Calculated properties

Mg2Pb4S5Se in P3m1, Sb substituting for Pb (site 2 of 4), 1 in 12 by r2SCAN → cell parameter a 4.002 Å, unit-cell parameter c 20.57 Å, mean distance between the dopant and its 6 nearest neighbours 2.875 Å, relative change in mean atomic volume -0.888 %
Cs4Os8O23N in C2 by r2SCAN → cell parameter a 10.15 Å, cell length b 10.16 Å, unit-cell parameter c 10.15 Å
Ni2In3 in P-3m1 by PBEsol → cell parameter a 4.343 Å, unit-cell parameter c 5.277 Å, ρ 8.895 g/cc, mean distance to the closest neighbouring atom 2.614 Å, shortest interatomic contact 2.613 Å; vs expt.: a = 4.39 Å (experimental value quoted from a crystallographic compilation)
CoNiAl2 in C2/m, Zn substituting for Ni, under +0.5% of biaxial strain in the (001) plane, 1 in 8 by PBEsol → cell parameter a 5.731 Å, cell length b 11.54 Å, unit-cell parameter c 2.821 Å, mean distance between the dopant and its 14 nearest neighbours 2.672 Å, relative change in mean atomic volume 0.904 %